DFT results

We ran r2SCAN+rVV10 on HfNiGe (Pnma, orthorhombic) and found that its volume is 15.0 Å³/atom.

We ran r2SCAN+D3(BJ) on HfZrI₄Cl₂ (C2, monoclinic) and found that its volume is 35.5 Å³/atom.

We ran r2SCAN+rVV10 on SnGeSe2 (P21/c) and found that its volume is 25.5 Å³/atom.

We ran GGA-PBEsol on Ca₅Mg₄Y (P4/mmm, tetragonal) and found that its volume is 31.3 Å³/atom.

When CuNi₂Au₃Ag₃In₆ (R3, rhombohedral) is calculated with PET-OMat-S (machine-learned potential), the volume is 19.8 Å³/atom.

When Nb₄Co₆GaGe (P6̄m2, hexagonal) is calculated with PET-OMat-S (machine-learned potential), the volume is 13.3 Å³/atom.

Measurements on Sr2CoReO6 (I4/m) find a volume of 12.30 Å³/atom (diffraction). When Sr₂CoReO₆ (P2₁/c, monoclinic) is calculated with r²SCAN (remark: not the ground state), the volume is 12.2 Å³/atom.

When WO3 (P4/nmm) is measured, the volume is 13.83 Å³/atom (diffraction). When tetragonal WO₃ (P4/nmm, tetragonal) is calculated with PET-OMAD-S (machine-learned potential), the volume is 13.9 Å³/atom.

When MnVCrWO8 (Cmm2) is calculated with GGA-PBEsol, the volume is 10.2 Å³/atom.

When MoSi3C4 (Fmm2) is calculated with r²SCAN, the volume is 11.3 Å³/atom.

We ran PET-OMat-S (machine-learned potential) on Au₂Ag₁₂In₅ (C2/m, monoclinic) and found that its volume is 19.9 Å³/atom.

When Ta₁₀MoWCo₈ (I4/mmm, tetragonal) is calculated with r²SCAN, the volume is 14.6 Å³/atom.